Calculations on ordered Sn0.25Si0.25Ge0.5 [I-42d] (ε_biax = -1.5% in the (001) plane) with PBE yield a conduction-band effective mass of 0.12 m₀.
Calculations on VTe2 [P-3m1] with PBE (remark: doubtful) yield a D(E) averaged from about 0.2 eV below to about 0.2 eV above EF of 0.624 states/eV per atom and a near-EF spin polarization of 11.09 %.
Calculations on Al3NPAs [P3m1] with r2SCAN+D3(BJ) (remark: doubtful: it includes the strain energy of another functional's geometry) yield a ΔEf of -0.61 eV/atom.
With PBE, we obtain for rutile SnO2 [P42/mnm] (remark: without LO-TO splitting) a maximum zone-center phonon frequency (no LO-TO splitting) of 706 cm-1. In experiments on it, the highest zone-centre phonon is 773 cm⁻¹ (rutile (cassiterite), Raman).
Calculations on DyNi2Ga [Pnma] with PBE yield a ΔEf of -0.53 eV/atom.
Calculations on FePt2Ni3 [P4/mmm] ((001) plane strained biaxially by +2%, remaining dimensions unchanged) with PET-OMat-S (machine-learned potential) yield a ΔE vs. the undeformed cell of 13.28 meV per atom and a mean in-plane stress σ∥ (positive = tensile) of 7.878 GPa.
With r²SCAN, we obtain for hexagonal GaN an elastic constant C33 of 413.6 GPa, an elastic constant C44 of 97.29 GPa, a νH of 0.259, a Vickers hardness (empirical model) of 17.00 GPa, a longitudinal sound velocity vl (polycrystalline) of 7.550 km/s and a polycrystalline shear wave velocity of 4.304 km/s. In experiments on GaN (P63mc), the C33 is 398 GPa (wurtzite, single crystal, bulk), the C44 is 105 GPa (298 K), the Poisson's ratio is 0.23 (wurtzite), the Vickers hardness is 15.1 GPa, the longitudinal speed of sound is 8 km/s (wurtzite) and the transverse speed of sound is 4.44 km/s (from the single-crystal elastic constants).
With HSE06@PBE, we obtain for PbAs2S4 [Pnma] (at 4 GPa) a calculated bandgap energy of 1.11 eV.
With PBEsol, we obtain for Pb2SnTiO6 [Pmm2] a conduction-band effective mass of 0.60 m₀.
Calculations on CaGe2 [I4/mmm] with revTPSS yield a mean atomic volume of 21.6 Å³/atom.
Calculations on ordered InSe0.5S0.5 [Pmn21] (ε_biax = +1.6% in the (001) plane) with MACE-MPA-0 (machine-learned potential) yield a ΔE vs. the undeformed cell of 1.598 meV per atom and a mean in-plane stress σ∥ (positive = tensile) of 0.567 GPa.
Calculations on Ce4MnFe3Si4 [P-4m2] with PBEsol yield a ΔEf of -0.61 eV/atom.